Simulation summary

## strontium disilicide (R-3m), v_Sr^×, 36-atom supercell
DFT-r2SCAN results
DOS within ~0.4 eV of EF: 0.156 states/eV per atom

## TeSe5 (P1)
PBE+D3(BJ) results
computed width of the largest electronic gap close to EF: 0.300 eV
computed E_LUMO − E_HOMO: 0.300 eV

## HfS8Sn2Zr (Pm)
PBE+D3(BJ) results
lattice parameter a: 8.553 angstrom
unit cell dimension b: 3.641 angstrom
unit-cell parameter c: 8.645 angstrom
crystal density: 4.730 g/cm3
⟨dNN⟩: 2.543 angstrom
conventional unit-cell parameter β: 95.12 deg

## GeNiPdSi (Pmn21)
DFT-PBE results
DOS within ~0.2 eV of EF: 0.289 states/eV per atom

## AsIRh (P3m1)
rev-vdW-DF2 results
DOS within ~0.4 eV of EF: 0.451 states/eV per atom

## delta′-niobium(III) nitride (P63/mmc)
vdW-DF-C09 results
DOS within ~0.4 eV of EF: 0.207 states/eV per atom

## MoPb2 (P6222), (0001)-oriented surface, 15.1 Å thick film
MACE-MPA-0 (machine-learned potential) results
surface energy γ: 0.43 J/m²

## α-quartz silicon(IV) oxide (P3221), (0001)-oriented surface, 9.1 Å thick film
DFT-PBEsol results
E_vac − E_CBM: 4.66 eV
experiment: SiO2 (amorphous): electron affinity = 0.9 eV (300 K, approximate)

## rutile HfO2 (P42/mnm), (001) surface, 6.4 Å film
RPBE results
remark: doubtful: it includes the strain energy of another functional's geometry
surface energy γ: 1.38 J/m²

## B12P6As3BiSb2 (Pm), neutral B vacancy (site 4 of 9), 24-atom cell
DFT-PBEsol results
computed E_LUMO − E_HOMO: 0.000 eV

## Pd4Pt2Ge3 (Amm2)
DFT-r2SCAN results
mean interatomic distance between palladium and its 10 nearest neighbouring atoms: 2.787 angstrom

## Al3NPSb (Cm), (010)-oriented surface, 3.6 Å thick film
DFT-PBEsol results
computed energy gap: 1.70 eV

## Si4TiW (F222), Hf_Ti, 1 in every 6 substituted
AM05 results
DOS within ~0.4 eV of EF: 0.342 states/eV per atom

## MnPTe3, Si_P in a sheet, 1 in every 6 substituted
DFT-PBE results
ΔE_sub: -0.84 eV

## Ga4Te2SeS, sheet
PBE+D3 results
remark: doubtful
valence band maximum below the vacuum level: 5.50 eV

## Br3Cl3Cs2Zn2 (P-6m2)
PET-OMAD-S (machine-learned potential) results
modulus of rigidity (Hill average): 6.71 GPa
Young's modulus (Voigt–Reuss–Hill average): 17.66 GPa
elastic modulus C11: 27.88 GPa
elastic modulus C12: 9.41 GPa
elastic modulus C13: 5.74 GPa
elastic modulus C33: 48.67 GPa

## KRbS3 (Cmc21), (100)-oriented surface, 14.7 Å thick film
DFT-PBEsol results
surface energy γ: 0.27 J/m²

## Ta3Cr2NbC6 (Pmm2)
DFT-PBEsol results
E_form: -0.36 eV/atom

## Al2CoCu, (110)-cut slab, ca. 10 Å thick, outermost aluminum exchanged for nickel
DFT-PBEsol results
net spin moment: 0.26 μ_B/atom

## ordered Si2.5Ge0.5N4 (Pm), F_i^×, 28-atom supercell
DFT-PBEsol results
remark: doubtful: the cell isn't fully relaxed
net spin magnetisation per cell: 0.269 Bohr magnetons
largest local spin magnetic moment μ_spin: 0.040 Bohr magnetons

## ZrP2O7 (Pa-3), Cl substituting for O (next to 2 P), 1 in 28
LAK results
net spin magnetisation per cell: 1 Bohr magnetons
largest local spin magnetic moment μ_spin: 0.282 Bohr magnetons

## MoPI (P63mc)
rev-vdW-DF2 results
volume: 20.7 A^3/atom

## zirconium trisulphide (P21/m), N_S (site 3 of 3), (001)-oriented, in-plane biaxial strain of +2%, 1 of 24 sites doped
DFT (LDA) results
net spin magnetisation per cell: 1 Bohr magnetons
largest local spin magnetic moment μ_spin: 0.366 Bohr magnetons

## MgO3Zn2 (P3m1)
HSE06@PBE results
computed width of the largest electronic gap close to EF: 2.869 eV
computed E_LUMO − E_HOMO: 2.869 eV
experiment: MgO3Zn2 (alloy, P63mc): band gap = 3.99 eV (film, optical transmission)

## ZrTiO4 (Pmc21), (110) surface, 7.1 Å film
DFT-PBEsol results
E_vac − E_CBM: 4.00 eV

## LiNaNbO6Ta (R3)
MACE-MPA-0 (machine-learned potential) results
elastic modulus C44: 47.56 GPa
maximum zone-centre phonon frequency ω_max of the modelled cell: 896.0 cm⁻¹
mixing energy relative to NaLiTa2O6 and NaLiNb2O6 in the R3 structure: -0.747 meV/atom
Poisson's ratio from the Hill-averaged bulk and shear moduli: 0.259
polycrystalline longitudinal sound velocity: 5.560 km s⁻¹
speed of sound (shear waves, polycrystal): 3.172 km s⁻¹

## PtSe8Sn3 (C2/m)
rev-vdW-DF2 results
average spacing between adjacent layers: 5.885 angstrom

## LiH (Fm-3m), (110) surface, 14.1 Å film
DFT-PBE results
E_vac − E_CBM: 1.16 eV

## ordered YAl2.5In0.5 (I4/mmm)
PET-MAD-S 1.6 (machine-learned potential) results
speed of sound (shear waves, polycrystal): 3.469 km s⁻¹
Debye temperature from elastic constants: 419.3 K

## gallium monoselenide, v_Se^× in a sheet, 36-atom supercell
DFT (LDA) results
remark: doubtful
valence band maximum below the vacuum level: 5.51 eV

## GeSiCSn (P3m1), (11-20) surface, 5.6 Å film
DFT-PBEsol results
⟨dNN⟩: 2.045 angstrom
vertical distance between the film's topmost and bottommost nuclei: 4.667 angstrom
shortest interatomic distance d_min: 1.769 angstrom

## GeSSb2Te3 (R3m)
DFT (LDA) results
lowest optical-branch frequency at the BZ center (negative for an imaginary mode): 41.13 cm⁻¹